Computed values

2H-WSe2 by optB88-vdW => volume 21.3 Å³/atom; vs lab value: volume = 20.26 Å³/atom (diffraction)
ordered Al0.5Ga0.5P [P-4m2] by PBE => volume 20.9 Å³/atom
ordered CsCl0.5Br0.5 [P4/mmm] by WC => volume 35.4 Å³/atom
MgFe2O4 [I41/amd] by PET-OMat-S (machine-learned potential) (remark: doubtful) => volume 11.1 Å³/atom; vs lab value: MgFe2O4 (P4122): volume = 9.98 Å³/atom (diffraction)
ordered Ge0.25Si0.75 [P-4m2] by AM05 => volume 20.7 Å³/atom
Ta4Ge3 [R3m] by PBE => volume 17.4 Å³/atom
cubic GeTe [Fm-3m] by WC => volume 26.3 Å³/atom; vs lab value: volume = 26.81 Å³/atom (diffraction)
Ti2NbCo2Al3 [Pmm2], -1.2% uniaxial strain along [100] by PBE => volume 14.6 Å³/atom